Computed values

Within HSE06+D3(BJ), C₁₆H₁₀O₄S₁₀ [#2] (at 2 GPa) (remark: without LO-TO splitting) is found to have a highest optical phonon frequency at Γ of 3227 cm⁻¹.
Within DFT-r2SCAN, AlPO4 [P6422] (+1% biaxial strain in the (0001) plane) is found to have an electron band mass of 0.54 m₀.
Within DFT-PBEsol, Y2Co4Si3P [P4mm] (no spin) is found to have a density of states within about 0.2 eV of the Fermi energy of 0.671 states/eV per atom and an energy relative to the ferromagnetically initialized state of 1.68 meV per Co atom.
Within DFT-HSE06, Ge₆SSe₄Te [#8] (at 4.5 GPa) is found to have a calculated min. direct gap of 0.393 eV.
AlB2-type MgB₂ was studied in DFT-r2SCAN, where its lowest zone-center optical phonon frequency (negative if imaginary) equals 342.5 cm⁻¹.
Within PET-OMat-S (machine-learned potential), ScRhSnAl4 [P4/mmm] (on the lattice of ScRhGaAl4) is found to have a Voigt–Reuss–Hill shear modulus of 55.08 GPa, an isotropic Young's modulus in the Voigt–Reuss–Hill (VRH) scheme of 143.8 GPa, a C11 of 221.3 GPa, a C12 of 67.18 GPa, a C13 of 81.13 GPa and a C33 of 203.3 GPa.
When unstrained ZnSe (F-43m) is measured, the volume is 22.55 Å³/atom (diffraction). Within DFT-r2SCAN, ZnSe [#136] (+1.5% biaxial strain in the (100) plane) is found to have an atomic volume of 24.0 Å³ per atom.
Within DFT-PBEsol, Ag2HgBr2I2 [P1] is found to have a bulk modulus of 14 GPa.
Within DFT-PBEsol, Au₄CuAg₄ [#121] is found to have a ΔH_f of 0.10 eV atom⁻¹.
Nb₁₀Ge₇ [#162] was studied in DFT-HSE06, where its density of states within about 0.4 eV of the Fermi energy equals 0.415 states/eV per atom.
ordered InTe₀.₅S₀.₅ [#46] (-1.2% biaxial strain in the (001) plane) was studied in DFT-PBEsol, where its atomic volume equals 27.3 Å³ per atom.
Ta₄RhFe₃ [#123] was studied in DFT-r2SCAN, where its density of states within about 0.2 eV of the Fermi energy equals 0.788 states/eV per atom, its DOS spin polarization near E_F equals 37.75 %, its Voigt–Reuss–Hill shear modulus equals 66.45 GPa, its isotropic Young's modulus in the Voigt–Reuss–Hill (VRH) scheme equals 181.1 GPa, its C11 equals 306.5 GPa and its C12 equals 175.9 GPa.